Simulation summary

With DFT-LDA, we obtain for a sheet of ordered Ge0.5Si0.5CrSe3 (remark: doubtful) an EA of 4.93 eV.

Calculations on the Co2AgCu(110) surface (space group P4mm) (7.6 Å film) with MACE-MPA-0 (machine-learned potential) yield a surface energy γ of 1.45 J/m².

With DFT (r2SCAN), we obtain for EuAg3Au2 (space group Cmmm) a total magnetic moment per atom of 1.20 μB/atom.

With DFT (PBEsol), we obtain for the (010) surface of PtNiGeSi (space group Pmc21) (6.0 Å film) a DOS at E_F of 0.536 states/eV per atom.

Calculations on In_Cd in Mg2CdZn3O6 (space group P3m1) (1 in 4) with DFT (PBEsol) (remark: doubtful: it includes the strain energy of another functional's geometry) yield a substitutional energy of 0.38 eV.

With DFT (PBEsol), we obtain for the ordered In0.25Al0.75N(11-20) surface (space group P3m1) (8.0 Å film) a surface energy γ of 1.81 J/m².

With RPBE, we obtain for a (110) film of CoAl (about 8 Å thick, with Ge for the outermost Al) a calculated band gap E_g of 0.00 eV.

With hybrid DFT (HSE06), we obtain for the CaAl2Si2-type BaCd2As2(10-11) surface (7.1 Å film) a calculated lowest direct band-gap energy E_dir of 1.388 eV. Experiment gives bulk BaCd2As2 (P-3m1) a band gap of 0.73 eV (powder, photoluminescence).

With DFT-LDA, we obtain for P_C (site 6 of 6) in SnSi5C6 (space group P3m1) (1 in 24) (remark: doubtful: it includes the strain energy of another functional's geometry) a substitutional energy of 2.83 eV.

With HSE06@PBE, we obtain for a sheet of HfPt2SSe5 (space group Cm) (2 layers) (remark: doubtful: the cells may differ in a second way, such as a distortion that only some of them made, so their differences needn't come from the stated change) a calculated lowest direct band-gap energy E_dir of 1.398 eV.

With DFT (PBEsol), we obtain for ordered Al0.5In0.5P0.5As0.5 (space group I2_12_12_1) a highest phonon frequency at q = 0 for the cell used in the calculation of 407.0 cm⁻¹.

Calculations on a sheet of BN (space group P-6m2) (1 layer) with optB88-vdW yield an EA of 1.78 eV. Experiment gives BN (cubic, F-43m) an electron affinity of -0.3 eV.

Calculations on ordered In0.5Ga0.5Sb0.25P0.75 (space group Cmm2) with DFT (r2SCAN) yield a highest phonon frequency at q = 0 for the cell used in the calculation of 325.5 cm⁻¹ and a mixing enthalpy with respect to P-43m In4SbP3 and P-43m Ga4SbP3 of 24.44 meV per atom.

With DFT (PBE), we obtain for the ordered Ta0.5Nb0.5N(100) surface (space group Imm2) (4.4 Å film) a surface energy γ of 2.98 J/m².

With GLLB-SC, we obtain for PbZnPF (space group P4/nmm) a calculated lowest direct band-gap energy E_dir of 1.180 eV.

With rev-vdW-DF2, we obtain for a sheet of ordered W0.5Mo0.5O3 (space group Pm) (2 layers) a calculated band gap E_g of 0.66 eV.

With DFT (r2SCAN), we obtain for Zn substituting for Al (site 3 of 5) in GaAl5P3As3 (space group P3m1) (1 in 20) a substitutional energy of 1.42 eV.

With r²SCAN+rVV10, we obtain for ScCu3In2O6 (space group C2/m) a ΔH_f of -1.76 eV atom⁻¹.

Calculations on HfZr2Si3O12 (space group P2) with SevenNet-0 (machine-learned potential) yield a bulk modulus B of 48 GPa.

Calculations on vanadium at the titanium position in SrTiO3 (space group R3m) (25% V) with DFT (PBE) (remark: doubtful) yield a net spin magnetisation per cell of 0.936 μB.

With revPBE, we obtain for the Au(111) surface (14.5 Å film) an electronic DOS in a window of about ±0.2 eV centered on the Fermi energy of 0.262 states/eV per atom.

With PBE+D3(BJ), we obtain for a sheet of NbSSe (space group P3m1) (1 layer) an electronic DOS in a window of about ±0.2 eV centered on the Fermi energy of 0.678 states/eV per atom.

With DFT (PBE), we obtain for Ti2RuOs (space group Fm-3m) an electronic DOS in a window of about ±0.4 eV centered on the Fermi energy of 0.263 states/eV per atom.

Calculations on Sn2Re2AsS7 (space group P3m1) (close pair) with DFT-LDA yield an electronic DOS in a window of about ±0.4 eV centered on the Fermi energy of 0.326 states/eV per atom.

Calculations on the InGaNAs(11-20) surface (space group P3m1) (5.6 Å film) with DFT (PBE) yield an EA of 4.56 eV.

Calculations on a (0001) film of Mg3Sn (about 13 Å thick) with DFT (PBEsol) yield a length of lattice vector a of 6.266 Å, a mean NN distance of 3.096 Å and a height difference Δz between the highest and lowest atoms of 10.34 Å.

With PET-OMat-S (machine-learned potential), we obtain for SnGeC2Si8 (space group Cm) an aggregate shear-wave velocity V_S of 3.860 km/s and a Debye temperature from elastic wave velocities of 490.1 K.

Calculations on the Ta2B(001) surface (space group Pbcn) (11.3 Å film) with DFT (PBEsol) yield an electronic DOS in a window of about ±0.2 eV centered on the Fermi energy of 0.587 states/eV per atom.

With DFT (PBE), we obtain for In_Ge (site 3 of 3) in ordered Ge1.5Si1.5N4 (space group Cc) (1 in 6) (remark: doubtful: the moment doesn't fit the electron count, so bands are partly filled on this k-mesh) a net spin magnetisation per cell of 0.500 μB and a maximum local spin moment of 0.119 μB.

Calculations on L12 Pd3Fe (space group Pm-3m) with revPBE yield a total magnetic moment per atom of 1.07 μB/atom. Measurements on Pd3Fe (Pm-3m) find a saturation moment per atom of 1 μB (Cu3Au type, approximate value).

Calculations on Hf2TaNbC4 (space group P4/mmm) with DFT (PBE) yield a bulk modulus B of 277 GPa.

Calculations on ordered Cd0.5Zn0.5Al2O4 (space group F-43m) with PBE0@PBE yield a calculated widest gap in the density of states around E_F of 5.752 eV and a calculated HOMO-LUMO gap of 5.752 eV.